{"compound": "Pb4Sn3S4Se3", "space_group": "No. 8", "system": "neutral tin vacancy defect (site 3 of 3), 42-atom supercell", "method": "Hartree-Fock", "remark": "doubtful: the cells may differ in a second way, such as a distortion that only some of them made, so their differences needn't come from the stated change", "calculated widest gap near the Fermi level [eV]": 4.941, "calculated gap between filled and empty levels [eV]": 4.941}
{"compound": "ordered Ga0.4Al0.6P", "space_group": "No. 119", "method": "DFT-LDA", "calculated widest gap near the Fermi level [eV]": 1.508, "calculated gap between filled and empty levels [eV]": 1.508}
{"compound": "palmierite-type Sr3V2O8", "system": "sulfur at the oxygen position (5-fold site), 1 of 32 replaced", "method": "hybrid DFT (HSE06)", "calculated widest gap near the Fermi level [eV]": 4.491, "calculated gap between filled and empty levels [eV]": 4.491, "expt.": "undoped Sr3V2O8 (rhombohedral, R-3m): optical gap = 3.85 eV (fundamental absorption boundary, optical absorption)"}
{"compound": "Ni2Mo3O8", "space_group": "No. 186", "method": "AM05", "remark": "doubtful", "calculated widest gap near the Fermi level [eV]": 0.249, "expt.": "band gap = 1.7 eV (polar hexagonal A2Mo3O8 (kamiokite type), single crystal, optical transmittance)"}
{"compound": "In5Al2Sb7", "space_group": "No. 8", "system": "mercury at the aluminum position (site 1 of 2), 1 of 6 replaced", "method": "hybrid DFT (HSE06)", "calculated widest gap near the Fermi level [eV]": 0.548, "calculated gap between filled and empty levels [eV]": 0.000}
{"compound": "CsRbBrI", "space_group": "No. 123", "system": "tellurium at the iodine position, 12.5% Te doping", "method": "hybrid DFT (HSE06)", "calculated widest gap near the Fermi level [eV]": 2.719, "net spin moment of the cell [μB]": 1, "largest spin moment on one atom [μB]": 0.468}
{"compound": "CaMg6ZnO8", "space_group": "No. 123", "system": "neutral magnesium vacancy defect (site 1 of 3), 32-atom supercell", "method": "DD-r²SCANH", "remark": "doubtful: the moment doesn't fit the electron count, so bands are partly filled on this k-mesh", "calculated widest gap near the Fermi level [eV]": 4.431, "calculated gap between filled and empty levels [eV]": 0.000, "net spin moment of the cell [μB]": 1.5, "largest spin moment on one atom [μB]": 0.256}
{"compound": "CdZn4S2Te3", "space_group": "No. 8", "system": "neutral sulfur vacancy defect (next to 4 Zn), 30-atom supercell", "method": "revPBE0", "calculated widest gap near the Fermi level [eV]": 2.471, "calculated gap between filled and empty levels [eV]": 2.471}
{"compound": "Ga2Al2N3P", "space_group": "No. 35", "method": "hybrid DFT (HSE06)", "calculated widest gap near the Fermi level [eV]": 0.824, "calculated gap between filled and empty levels [eV]": 0.824}
{"compound": "Mo4Se3Te5", "space_group": "Pm", "method": "HSE06@PBE", "calculated widest gap near the Fermi level [eV]": 1.190, "calculated gap between filled and empty levels [eV]": 1.190}
{"compound": "BeCd3Te4", "space_group": "No. 215", "method": "hybrid DFT (HSE06)", "calculated widest gap near the Fermi level [eV]": 2.024, "calculated gap between filled and empty levels [eV]": 2.024}
{"compound": "AgBi3O4Br2", "space_group": "No. 38", "system": "neutral oxygen vacancy defect, 30-atom supercell", "method": "DD-r²SCANH", "calculated widest gap near the Fermi level [eV]": 2.387, "calculated gap between filled and empty levels [eV]": 2.387}
{"compound": "Sc2IrBiO8", "space_group": "No. 65", "method": "TM", "remark": "not the ground state; doubtful", "calculated widest gap near the Fermi level [eV]": 0.235}
{"compound": "wolframite-type GaTaO4", "space_group": "No. 13", "system": "zinc at the tantalum position, 1 of 4 replaced", "method": "hybrid DFT (HSE06)", "calculated widest gap near the Fermi level [eV]": 3.069, "calculated gap between filled and empty levels [eV]": 0.500, "net spin moment of the cell [μB]": 3, "largest spin moment on one atom [μB]": 0.738, "expt.": "undoped GaTaO4 (P2/c): band gap = 4.61 eV (powder, diffuse reflectance)"}
{"compound": "Cd2HgS2Se", "space_group": "I-4m2", "system": "neutral Hg-on-Cd antisite, 30-atom cell", "method": "mBJ", "calculated widest gap near the Fermi level [eV]": 1.467, "calculated gap between filled and empty levels [eV]": 1.467}
{"compound": "FeNbO4", "space_group": "No. 12", "method": "DFT (r2SCAN)", "remark": "not the ground state", "calculated widest gap near the Fermi level [eV]": 1.079, "calculated gap between filled and empty levels [eV]": 1.079, "expt.": "FeNbO4 (phase not stated): band gap = 2.05 eV (indirect, photoelectrolysis quantum efficiency)"}